First-principles data

According to PET-OMat-S (machine-learned potential), InGa3Al2N6 (Cm) has an incompressibility of 164 GPa. According to DFT (PBE), Sc3AlN4 (Pm-3m) has an incompressibility of 204 GPa. According to SevenNet-0 (machine-learned potential), Sc2InYN4 (Cmmm) has an incompressibility of 179 GPa. According to MACE-MPA-0 (machine-learned potential), BeZnS2 (P-6m2) has an incompressibility of 70 GPa. According to DFT (LDA), Na3Cl2I (P-6m2) has an incompressibility of 27 GPa. At the MACE-MPA-0 (machine-learned potential) level, Mg5STe4 (R3m) shows an incompressibility of 41 GPa. At the DFT (PBEsol) level, EuGe2-type CaSi2 shows an incompressibility of 63 GPa. According to MACE-MPA-0 (machine-learned potential), MgHg2Zn2S5 (Imm2) has an incompressibility of 57 GPa. According to EAM (force field), FeNi5 (P-3m1) has an incompressibility of 167 GPa. Experiment gives Be (P63/mmc) a bulk modulus of 114 GPa (isotropic). According to DFT (PBEsol), Be (Fm-3m) has an incompressibility of 121 GPa. According to DFT (PBEsol), CsCl-type YAu has an incompressibility of 96 GPa. In the lab, ZnCu (Pm-3m) shows a bulk modulus of 116 GPa. According to PET-OMat-S (machine-learned potential), β-brass (ZnCu) has an incompressibility of 115 GPa. At the PET-OMat-S (machine-learned potential) level, ZrTaC2 (P4/mmm) shows an incompressibility of 266 GPa. At the PET-OMAD-S (machine-learned potential) level, Sc4In3N7 (R-3m) (R-3m configuration, 43% heteroatomic pairs) shows an incompressibility of 187 GPa. At the PET-OMat-S (machine-learned potential) level, Zn6S3SeTe2 (P3m1) shows an incompressibility of 54 GPa. According to SevenNet-0 (machine-learned potential), BaFe2ZrO6 (R3) has an incompressibility of 120 GPa. In experiments on LaN (Fm-3m), the bulk modulus is 135 GPa (rocksalt (B1), powder, 300 K, high-pressure XRD). At the DFT (PBE) level, B1 LaN shows an incompressibility of 123 GPa. According to PET-OMAD-S (machine-learned potential), CuCo2AlO4 (C2/m) has an incompressibility of 189 GPa. At the PBE+D3(BJ) level, Al4P3As (R3m) shows an incompressibility of 84 GPa. According to DFT (LDA), BaK2S2 (P-3m1) has an incompressibility of 35 GPa. At the MACE-MPA-0 (machine-learned potential) level, CrMn2Se3 (C2/m) shows an incompressibility of 59 GPa. According to EAM (force field), Cu2PtNi (R3m) has an incompressibility of 142 GPa. According to PET-OMat-S+D3(BJ) (machine-learned potential), Sr3SSe2 (P-6m2) has an incompressibility of 45 GPa. Experimentally, ZnSe (zincblende, F-43m) has a bulk modulus of 62 GPa (ultrasonic). According to PET-OMat-S+D3(BJ) (machine-learned potential), wurtzite ZnSe (P63mc) has an incompressibility of 62 GPa.